DD-r2SCANH predicts that C$_{18}$H$_{14}$N$_{2}$S$_{4}$ in P2$_{1}$/c has a calculated minimum direct band gap of 4.068 eV. HSE06+D3(BJ) gives Zr$_{3}$TeS$_{5}$ in P31m a calculated minimum direct band gap of 1.790 eV. HSE06+D3(BJ) predicts that C$_{10}$Br$_{8}$N$_{2}$ in P2$_{1}$/c (under 2 GPa pressure) has a calculated minimum direct band gap of 3.341 eV. rev-vdW-DF2 gives AsFBr$_{2}$ in Cm a calculated minimum direct band gap of 3.204 eV. HSE gives ZnWN$_{2}$ in P6$_{3}$mc (under 20 GPa pressure) a calculated minimum direct band gap of 2.212 eV. HSE gives ZrSeTe in I2$_{1}$2$_{1}$2$_{1}$ ([010] axis strained uniaxially by -0.5%) a calculated minimum direct band gap of 2.096 eV, a median of the optical transition energies of 4.673 eV, an E(ε) − E(0) of 0.057 meV per atom and a σ$_{uniaxial}$ (tensile > 0) of -0.067 GPa. SOGGA predicts that C$_{10}$H$_{10}$Cl$_{6}$IN$_{2}$P in C2/m has a calculated minimum direct band gap of 1.959 eV. HSE gives SrPb$_{2}$Te$_{2}$Se in Immm a calculated minimum direct band gap of 1.730 eV. QSGW predicts that SrZrTeO$_{6}$ in P312 has a calculated minimum direct band gap of 6.427 eV. MS-PBEl predicts that In$_{3}$Se$_{2}$S in P3m1 (under 1.5 GPa pressure) has a calculated minimum direct band gap of 0.871 eV. r²SCAN gives Hf$_{2}$SSe$_{3}$ in Pm a calculated minimum direct band gap of 1.074 eV. In experiments on Hf2SSe3 (alloy, P-3m1), the band gap is 1.35 eV (300 K, optical absorption edge). HSE gives BaSrZr2O6 in R3m a calculated minimum direct band gap of 4.891 eV and a harmonic average of the effective mass of holes over crystal directions of 1.284 m0. r2SCAN0 predicts that Cu$_{2}$HgIn$_{2}$Se$_{5}$ in Cm has a calculated minimum direct band gap of 1.169 eV. LDA gives C$_{8}$H$_{8}$N$_{2}$Se$_{2}$ in C2/c (under 3 GPa pressure) a calculated minimum direct band gap of 1.125 eV. HSE gives Ba$_{5}$Bi$_{2}$OS in P4/mmm a calculated minimum direct band gap of 1.060 eV, a G$_{VRH}$ of 21.60 GPa, an E$_{VRH}$ of 53.94 GPa, a c$_{11}$ of 67.22 GPa, a c$_{12}$ of 18.85 GPa and a c$_{13}$ of 20.41 GPa. HSE gives In$_{4}$BP$_{5}$ in R3m (remark: doubtful) a calculated minimum direct band gap of 0.372 eV.